DFT results

With PBE+D3(BJ), we obtain for NbSSe (#186) a volume per atom of 20 Å³ per atom. Calculations on ordered Sn0.5Ge0.5S (#166) with DFT-PBE yield a D_calc of 4.736 g/cm³, a nearest-neighbor distance averaged over all atoms of 2.786 angstrom, a lattice parameter a of 3.978 angstrom, a cell length c of 19.61 angstrom and an average distance from the S site to its 6 nearest neighbors of 2.820 angstrom. With PET-OMat-S (machine-learned potential), we obtain for Ta3Ge2Si4 (C2) (-1% uniaxial strain along [100]) an E_strain of 1.288 meV atom⁻¹ and a σ (uniaxial, tension positive) of -2.829 GPa. With PET-OMat-S (machine-learned potential), we obtain for YNi4Al8 (#139) a volume per atom of 14 Å³ per atom. Calculations on MgTl2C2 (#164) with DFT-PBE yield an E_f of 1.3 eV atom⁻¹. With DFT-PBE, we obtain for Al6P5As (#25) (with the lattice vectors of Ga6P5As) a nearest-neighbor distance averaged over all atoms of 2.391 angstrom and an average distance from the Al site to its 4 nearest neighbors of 2.401 angstrom. With DFT-r2SCAN, we obtain for erniggliite (Tl2As2SnS6) (+2.4% equibiaxial strain in (0001)) a relative change in the (0001) interplanar spacing of -1.503 %. With DFT (LDA), we obtain for In2GaP3 (Cm) (-1.5% biaxial strain in the (001) plane, other dimensions held) a hole eff. mass (directional harmonic avg.) of 0.169 m₀, an E_strain of 6.308 meV atom⁻¹ and an average in-plane stress (σxx + σyy)/2 (tensile > 0) of -2.946 GPa. With DFT-PBEsol, we obtain for Heusler FeCo2In (#225) (ε_[111] = -1%, uniaxial) a volume per atom of 13 Å³ per atom. Measurements on unstrained FeCo2In (Fm-3m) find a volume of 11.67 Å³/atom (diffraction). Calculations on Ca3Mn4Ge4 (#217) with DFT-PBE yield an E_f of -0.3 eV atom⁻¹. Calculations on Hf3S4Se2 (#8) (-0.5% equibiaxial strain in (010)) with PBE+D3(BJ) yield a maximum first-shell S–neighbour separation r_max of 2.547 angstrom and a relative change in the (010) interplanar spacing of 0.128 %. Calculations on PbFCl-type zirconium oxide sulfide (-2.4% equibiaxial strain in (110)) with GLLB-SC yield a calculated bandgap of 1.7 eV. With SevenNet-l3i5 (machine-learned potential), we obtain for wurtzite InN (P63mc) (+0.5% biaxial strain in the (0001) plane) an E_strain of 0.579 meV atom⁻¹ and an average in-plane stress (σxx + σyy)/2 (tensile > 0) of 1.143 GPa. With DFT-PBEsol, we obtain for MgCdZnO3 (#156) (-2% equibiaxial strain in (11-20)) (remark: doubtful) a direction-averaged optical dielectric constant of 4.989 and a long-wavelength refractive index n∞ averaged over polarisation directions of 2.234. With DFT-r2SCAN, we obtain for LaYNb2O8 (#3) (+1.5% (100) biaxial strain, out-of-plane dimension fixed) a calculated bandgap of 3.8 eV. Calculations on ordered In0.75Ga0.25Te (#8) with PBE+D3(BJ) yield a D_calc of 5.671 g/cm³, a nearest-neighbor distance averaged over all atoms of 2.739 angstrom, a lattice parameter a of 17.35 angstrom, a b-axis lattice constant of 4.263 angstrom, a cell length c of 7.392 angstrom and a β (conventional cell) of 98.08 °. Calculations on Ta3CN2 (#155) with DFT (LDA) yield a N(E) within ~0.2 eV of EF of 0.430 states/eV per atom. Calculations on LaLuAl2O6 (#121) (-1.5% equibiaxial strain in (001)) with DFT-PBE yield a hole eff. mass (directional harmonic avg.) of 0.956 m₀, an E_strain of 5.023 meV atom⁻¹ and an average in-plane stress (σxx + σyy)/2 (tensile > 0) of -4.952 GPa. Calculations on t-hafnium(IV) oxide (ε_[001] = -1%, uniaxial) with GW (G₀W₀@PBE) yield a calculated lowest direct bandgap of 6.298 eV. Experimentally, unstrained HfO2 (phase not stated) has a smallest direct gap of 5.9 eV. Calculations on rhombohedral CsGeBr3 (R3m) (-1% biaxial strain in the (0001) plane) with DFT-PBE yield a calculated bandgap of 1.5 eV. Calculations on TaTi3 (Fm-3m) with DFT-PBE yield a volume per atom of 17 Å³ per atom. Calculations on W3MoS7Se (#156) (ε_[1-100] = -0.5%, uniaxial) with PBE+D3(BJ) yield a calculated bandgap of 0.7 eV. With DFT-PBE, we obtain for ZnSnO3 (P2/c) (-2% biaxial strain in the (001) plane) an E_strain of 7.344 meV atom⁻¹ and an average in-plane stress (σxx + σyy)/2 (tensile > 0) of -5.139 GPa. Calculations on Ba3Pb2 (#96) with DFT (LDA) yield a D_calc of 7.230 g/cm³, a nearest-neighbor distance averaged over all atoms of 3.321 angstrom, a lattice parameter a of 6.538 angstrom, a cell length c of 17.76 angstrom and a mean first-shell distance ⟨R⟩ for the Pb site of 3.057 angstrom.